Computed values

Experiment gives Ta2B (I4/mcm) a volume of 13.56 Å³/atom (diffraction).
Task: estimate the r2SCAN result for Ta$_{2}$B (I4/mcm, no. 140).
Answer: cell volume per atom 13.6 Å^3/atom

Experiment gives PbO (Pbcm) a volume of 19.30 Å³/atom (diffraction).
Task: estimate the PBE+D3(BJ) result for β-PbO (Pbcm, no. 57).
Answer: cell volume per atom 19.4 Å^3/atom